First-principles data

Crystal & Space group & Functional & Equilibrium volume V$_{0}$ within the random phase approximation (RPA) [Å3/atom] & experimental value \\
\hline
monoclinic KLi$_{2}$(OH)$_{3}$ & P2$_{1}$/m & the RPA on the volume (on r²SCAN's orbitals) & 9.50 & - \\
tetragonal Th$_{4}$Ge$_{3}$Se & I4/mmm & the RPA on the volume (on r²SCAN's orbitals) & 27.12 & - \\
SrSiN2 & P21/c & the RPA on the volume (on r²SCAN's orbitals) & 13.68 & volume 13.71 Å³/atom (150 K, diffraction) \\
orthorhombic Ba$_{2}$Ir$_{5}$B$_{4}$ & Fmmm & the RPA on the volume (on r²SCAN's orbitals) & 15.13 & - \\
tetragonal Ti$_{2}$Ag & I4/mmm & the RPA on the volume (on r²SCAN's orbitals) & 17.20 & - \\
tetragonal Li$_{3}$Pd$_{2}$H$_{4}$ & I4/mmm & the RPA on the volume (on r²SCAN's orbitals) & 8.66 & - \\
orthorhombic Th$_{5}$Si$_{6}$ & Cmmm & the RPA on the volume (on r²SCAN's orbitals) & 23.04 & - \\
orthorhombic Al$_{2}$SnO$_{4}$ & Ama2 & the RPA on the volume (on r²SCAN's orbitals) & 14.11 & - \\
RbBiS2 & R-3m & the RPA on the volume (on r²SCAN's orbitals) & 28.08 & - \\
tetragonal BaThSb$_{2}$ & I4$_{1}$/amd & the RPA on the volume (on r²SCAN's orbitals) & 36.24 & - \\
tetragonal magnesium gallium selenide (MgGa$_{2}$Se$_{4}$) & I-4 & the RPA on the volume (on r²SCAN's orbitals) & 25.14 & - \\
MgAlBO4 & Pnma & the RPA on the volume (on r²SCAN's orbitals) & 8.68 & volume 8.66 Å³/atom (diffraction) \\
monoclinic Cu$_{6}$I$_{5}$Br & Cm & the RPA on the volume (on r²SCAN's orbitals) & 26.85 & - \\
monoclinic AlNbO4 & C2/m & the RPA on the volume (on r²SCAN's orbitals) & 11.80 & - \\
tetragonal silver gallium telluride (AgGaTe$_{2}$) & I-42d & the RPA on the volume (on r²SCAN's orbitals) & 30.26 & volume 29.51 Å³/atom (diffraction) \\
tetragonal Ti$_{5}$Te$_{4}$ & I4/m & the RPA on the volume (on r²SCAN's orbitals) & 21.62 & volume 21.65 Å³/atom (diffraction) \\
orthorhombic Na$_{2}$Al$_{2}$TeS$_{3}$ & Fmm2 & the RPA on the volume (on PBEsol's orbitals) & 22.76 & - \\
tetragonal In$_{2}$GeTe & I-42d & the RPA on the volume (on r²SCAN's orbitals) & 32.01 & - \\
chalcopyrite silver gallium diselenide & - & the RPA on the volume (on r²SCAN's orbitals) & 24.65 & volume 24.42 Å³/atom (diffraction) \\
monoclinic Cs$_{3}$BAs$_{2}$ & C2/c & the RPA on the volume (on r²SCAN's orbitals) & 38.66 & - \\
alpha-Ga$_{4}$GeO$_{8}$ & C2/m & the RPA on the volume (on r²SCAN's orbitals) & 10.82 & volume 10.84 Å³/atom (diffraction) \\
orthorhombic nickel monoboride (NiB) & Cmcm & the RPA on the volume (on r²SCAN's orbitals) & 8.10 & volume 8.02 Å³/atom (diffraction) \\
rhombohedral magnesium hafnate (MgHfO$_{3}$) & R-3 & the RPA on the volume (on r²SCAN's orbitals) & 11.44 & - \\
monoclinic Li$_{3}$Zn$_{2}$SbO$_{6}$ & C2/m & the RPA on the volume (on r²SCAN's orbitals) & 9.62 & - \\